Computed values

Al2As3In2Sb (Cm, no. 8) was studied in r2SCAN meta-GGA, where its direction-averaged hole mass mh (harmonic mean) equals 0.153 m_e.
MoNbSe3Te (P3m1, no. 156) ((0001) plane strained biaxially by -3%) was studied in r²SCAN+D3(BJ) (remark: without LO-TO splitting), where its highest-frequency Γ mode without LO–TO splitting equals 322 cm-1.
Within GGA-PBEsol, LuZr3 (Pmm2, no. 25) is found to have a mean atomic volume of 23 A^3/atom.
Within PBEsol+SOC, Ag3Al3Ti2 (Pm, no. 6) is found to have a calculated electronic band gap of 0.0 eV.
AsGa2Sb (Cm, no. 8) (uniaxial [100] strain of -3%) was studied in r2SCAN meta-GGA, where its lowest optical-branch frequency at the BZ center (negative for an imaginary mode) equals 46.65 cm-1.
BiCdP (I212121, no. 24) was studied in r2SCAN meta-GGA, where its DOS near EF (about ±0.2 eV) equals 0.021 states/eV per atom, its Voigt–Reuss–Hill shear modulus equals 19.76 GPa, its E_VRH equals 50.21 GPa, its Poisson's ratio νH in the Hill approximation equals 0.270, its longitudinal wave velocity of the polycrystalline aggregate equals 2.984 km/s and its aggregate shear-wave velocity VS equals 1.674 km/s.
Within HSE06 hybrid DFT, CaMgSe3Sr (C2/c, no. 15) is found to have a lowest optical-branch frequency at the BZ center (negative for an imaginary mode) of -72.58 cm-1.
Within r²SCAN+D3(BJ), Br3ClSr4Te2 (Cm, no. 8) is found to have a mean interatomic distance between bromine and its 3 nearest neighbouring atoms of 3.076 Å and a mean interatomic distance between chlorine and its 3 nearest neighbouring atoms of 2.933 Å.
Experimentally, NbTe2 (monoclinic distorted 1T, C2/m) has a highest zone-centre phonon of 254.1 cm⁻¹ (Raman spectroscopy). 1T-niobium(IV) telluride was studied in rev-vdW-DF2 (remark: without LO-TO splitting), where its highest-frequency Γ mode without LO–TO splitting equals 252 cm-1.
Within r2SCAN meta-GGA, CdGa2Hf (P4/mmm, no. 123) is found to have an a of 4.239 Å, a lattice parameter c of 3.991 Å, a ρ of 9.965 g/cm3 and an average nearest-neighbor distance ⟨dNN⟩ of 2.911 Å.
AuCaGe (P63/mmc, no. 194) was studied in HSE06 hybrid DFT, where its DOS near EF (about ±0.2 eV) equals 0.593 states/eV per atom.
Within PET-OMat-S (machine-learned potential), gamma′-Ni3Al (Pm-3m) (+2% uniaxial strain along [001], other dimensions held) (remark: without LO-TO splitting) is found to have a highest-frequency Γ mode without LO–TO splitting of 321 cm-1.
LiMg2AlO4 (I-42m) was studied in GGA-PBEsol, where its static relative permittivity equals 6.
Within HSE06 hybrid DFT, Ta4Ti (R-3m, no. 166) ((0001) plane strained biaxially by -3.6%) is found to have a DOS near EF (about ±0.2 eV) of 1.193 states/eV per atom, an E_strain of 54.08 meV/atom and an avg. in-plane stress (+ = tension) of -12.87 GPa.
Within GGA-PBEsol, In4GaAl3P8 (I-4m2) is found to have a calculated lowest direct band-gap energy E_dir of 1.271 eV.
Ge4Pd3Pt (Pm, no. 6) was studied in PET-MAD-S 1.6 (machine-learned potential), where its incompressibility equals 123 GPa.